First-principles data

1. Au2PdIn (P4/mmm), (001) plane strained biaxially by -2%: PBEsol lattice parameter a 3.991 angstrom, length of lattice vector c 4.255 angstrom, crystallographic density Dx 15.07 g/cm^3, avg. NN distance rNN 2.822 angstrom, shortest In–X distance (X in the first shell) 2.822 angstrom, longest In–X distance (X = first-shell neighbor) 2.917 angstrom
2. Mg2TiSiO6 (R3), +1.2% strain applied along the [11-20] axis: rigid-ion Morse (force field) energy difference ΔE with respect to the unstrained lattice 1.155 meV per atom, uniaxial stress (+ tensile, − compressive) 3.232 GPa
3. NbO2 (P42/mnm), in the IrO2 lattice: PBEsol avg. NN distance rNN 1.939 angstrom, Nb-site bond length averaged over the 6 nearest neighbours 1.983 angstrom
4. PtCuOSe (R3m): PET-OMat-S (machine-learned potential) wavenumber of the lowest-lying optical phonon at the Brillouin zone centre (negative if imaginary) 114.2 cm-1
5. arsenopyrite FeAsS, (001) plane strained biaxially by -0.75%: PBEsol lattice parameter a 5.613 angstrom, lattice parameter b 5.545 angstrom, length of lattice vector c 5.685 angstrom, crystallographic density Dx 6.589 g/cm^3, avg. NN distance rNN 2.209 angstrom, shortest As–X distance (X in the first shell) 2.329 angstrom [lab value: FeAsS (P21/c): a = 5.761, b = 5.684, c = 5.767 Å (single crystal, 298 K, single-crystal X-ray diffraction, on the paper's own axes); unstrained FeAsS (arsenopyrite, P21/c): density 6.07 g/cm³]
6. AlSb (Cm), started as P1: PBEsol minimum pair distance r_min around Al sites 2.799 angstrom
7. AuCuSn2 (P-3m1), +1% biaxial strain in the (0001) plane: MACE-MPA-0 (machine-learned potential) volume per atom 22 Å³/atom
8. TiTaW2Mo4 (P4/mmm): vdW-DF2 near-Fermi-level density of states (DOS, window half-width ≈ 0.2 eV) 0.641 states/eV per atom
9. GeSi5 (I-4m2): GFN1-xTB (tight binding) volume per atom 22 Å³/atom
10. Co2CuPtAl4 (P1), +1.6% strain applied along the [001] axis: r2SCAN volume per atom 13 Å³/atom
11. Hg2Zn2S3Se (P3m1): SevenNet-l3i5 (machine-learned potential) volume per atom 24 Å³/atom
12. Mg2TlZn (F-43m): PBEsol+D3(BJ)-ATM near-Fermi-level density of states (DOS, window half-width ≈ 0.2 eV) 0.414 states/eV per atom, mean Fermi velocity ⟨vF⟩ 12.46 10⁵ m/s